DFT results

crystal; symmetry; system; method; remark; theoretical bandgap energy [eV]; experiment
Sc2O2Se; P-3m1, No. 164; -3% uniaxial strain along [0001], other dimensions held; LC-ωPBE; -; 7.33; -
AlB3N4; P-43m, No. 215; -; DD-RSH-CAM; -; 5.83; -
BaZrO3; I4/mcm; +3% biaxial strain in the (001) plane, other dimensions held; HSE; -; 4.53; unstrained BaZrO3 (cubic perovskite, Pm-3m): band gap 5.3 eV
Ti4CN3; R-3m, No. 166; -; LDA; -; 0.00; -
Pt3AuZn4; P4/mmm, No. 123; -; HSE; -; 0.00; -
BaMgS2O8; R-3, No. 148; +1.2% biaxial strain in the (10-10) plane; HSE12; -; 8.60; -
Ca2PdAgP2; P-6m2; on the lattice of Ca2PdCuP2; HSEsol+SOC; -; 0.00; -
ScPtAl; P-62m; -; HSE; -; 0.00; -
In2BiSbS2; Cm, No. 8; -; vdW-DF3-opt2; -; 0.72; -
Mg4SSe3; Pm-3m, No. 221; -0.8% uniaxial strain along [110]; mBJ; -; 2.88; -
BaYAgTe3; Cmcm, No. 63; -; HSE12s+SOC; -; 1.11; -
HgGaBr4; P-1, No. 2; at 3 GPa; GW (G0W0 from r²SCAN); -; 4.11; -
Pt2AsTe; P-6m2, No. 187; -; HSE; -; 0.00; -
Mg3RhCd2; P4/mmm; -; r²SCAN; -; 0.00; -
MgWRh2; P4/mmm, No. 123; +4.5% biaxial strain in the (100) plane; r²SCAN+SOC; -; 0.00; -
Ru2NiAl3; Cmmm, No. 65; -; HSE; -; 0.00; -
Sr3BPO3; P63/mmc, No. 194; on the lattice of Ba3BPO3; DD-r²SCANH; -; 3.06; -
Mo10AlSn; C2/m, No. 12; -; HSE; -; 0.00; -
chalcopyrite AgAlS2; -; -1% uniaxial strain along [001]; r²SCAN; -; 2.51; unstrained AgAlS2 (I-42d): band gap 3.13 eV (single crystal, room-temperature gap)
rutile CrO2; P42/mnm, No. 136; -; r²SCAN+SOC; not the ground state; 0.00; -
KNaBa2Br6; R3; -1.5% biaxial strain in the (0001) plane; HSE; -; 5.78; -
SrCuH3; Cmc21; at 5 GPa; HISS; -; 2.60; -
BiAs2PS6; Pm, No. 6; -; MS1; -; 0.97; -
Ba3GeS5; P-43m, No. 215; -; r²SCAN+D3(BJ); -; 2.84; Ba3GeS5 (orthorhombic, Pnma): band gap 3.0 eV (single crystal)